Computed values

cubic Ba2NaSr [F-43m, cubic] was studied in MACE-MPA-0 (machine-learned potential) (remark: without LO-TO splitting), where its top zone-centre optical mode equals 85 cm^-1. Within GGA-PBEsol, Al6As5Sb [P3m1] (-1.5% biaxial strain in the (0001) plane) (remark: without LO-TO splitting) is found to have a top zone-centre optical mode of 389 cm^-1. Within rVV10, monoclinic HgPSb [Cm, monoclinic] (+1.6% [010] uniaxial strain, lateral dimensions fixed) (remark: without LO-TO splitting) is found to have a top zone-centre optical mode of 322 cm^-1. Within HSE, trigonal ordered Mg0.5Cd0.25Hg0.25Te [P3m1, trigonal] (+2% biaxial strain parallel to (0001), zero out-of-plane strain) (remark: without LO-TO splitting) is found to have a top zone-centre optical mode of 254 cm^-1. tetragonal ordered Sc0.5Al0.5N [P-4m2, tetragonal] (+1% biaxial strain parallel to (001)) was studied in r²SCAN (remark: without LO-TO splitting), where its top zone-centre optical mode equals 656 cm^-1. Within GGA-PBEsol, trigonal CaMg2P2 [P-3m1, trigonal] (-1.2% [0001] uniaxial strain) (remark: without LO-TO splitting) is found to have a top zone-centre optical mode of 327 cm^-1. AgGaGeSe4 [I-4] (on the lattice of AgGaSiSe4) was studied in GGA-PBEsol (remark: without LO-TO splitting), where its top zone-centre optical mode equals 279 cm^-1. tetragonal Sn2W [I4/mcm, tetragonal] was studied in HSE (remark: without LO-TO splitting), where its top zone-centre optical mode equals 200 cm^-1. Within HSE06+D3(BJ), TaVCSe2 [P3m1] (remark: without LO-TO splitting) is found to have a top zone-centre optical mode of 630 cm^-1. Within r²SCAN, orthorhombic Be3CdS3Se [Pmm2, orthorhombic] (remark: without LO-TO splitting) is found to have a top zone-centre optical mode of 613 cm^-1. Within AM05, tetragonal Cl2Cs [I4/mmm, tetragonal] (-1.5% [100] uniaxial strain) (remark: without LO-TO splitting) is found to have a top zone-centre optical mode of 351 cm^-1. orthorhombic NbPt [Amm2, orthorhombic] (+1% [001] uniaxial strain) was studied in PET-MAD-S 1.6 (machine-learned potential) (remark: without LO-TO splitting), where its top zone-centre optical mode equals 213 cm^-1. Within r2SCAN+D3(BJ), TiSnS3Se [Pm] (at 8 GPa) (remark: without LO-TO splitting) is found to have a top zone-centre optical mode of 377 cm^-1. monoclinic AlCdCuS3 [Cm, monoclinic] (-1% biaxial strain parallel to (001)) was studied in GGA-PBEsol (remark: without LO-TO splitting), where its top zone-centre optical mode equals 465 cm^-1. Rb4SeTe [R-3m] (-3.6% biaxial strain in the (11-20) plane) was studied in GGA-PBEsol (remark: without LO-TO splitting), where its top zone-centre optical mode equals 116 cm^-1. Within GGA-PBEsol, rhombohedral NaH3N3C3O3Cl [R3m, rhombohedral] (-2.25% biaxial strain parallel to (0001)) (remark: without LO-TO splitting) is found to have a top zone-centre optical mode of 3090 cm^-1. Within HISS, trigonal Bi2Mn2Sr [P-3m1, trigonal] (lattice fixed to that of CaMn2Bi2) (remark: without LO-TO splitting) is found to have a top zone-centre optical mode of 178 cm^-1. monoclinic ordered Zr0.5Ti0.5Se2 [P2/m, monoclinic] was studied in rVV10 (remark: without LO-TO splitting), where its top zone-centre optical mode equals 264 cm^-1. tetragonal ordered AlP0.5As0.25Sb0.25 [I-4, tetragonal] was studied in PET-OMAD-S (machine-learned potential) (remark: without LO-TO splitting), where its top zone-centre optical mode equals 418 cm^-1. Within GGA-PBEsol, orthorhombic Br2ITl3 [Immm, orthorhombic] (remark: without LO-TO splitting) is found to have a top zone-centre optical mode of 85 cm^-1. Within GGA-PBEsol, rhombohedral CTi2Zn2 [R-3m, rhombohedral] (remark: without LO-TO splitting) is found to have a top zone-centre optical mode of 683 cm^-1. triclinic O11Sc2Si4 [P-1, triclinic] was studied in rVV10 (remark: without LO-TO splitting), where its top zone-centre optical mode equals 1031 cm^-1. Within GGA-PBEsol, triclinic Ag2BeGeSeTe3 [P1, triclinic] (-1.5% biaxial strain parallel to (001)) (remark: without LO-TO splitting) is found to have a top zone-centre optical mode of 478 cm^-1. spinel ZnGa2O4 [Fd-3m] (+1.5% uniaxial strain along [110]) was studied in GFN1-xTB (tight binding) (remark: without LO-TO splitting), where its top zone-centre optical mode equals 506 cm^-1. In experiments on unstrained ZnGa2O4 (Fd-3m), the highest zone-centre phonon is 706 cm⁻¹ (powder, Raman).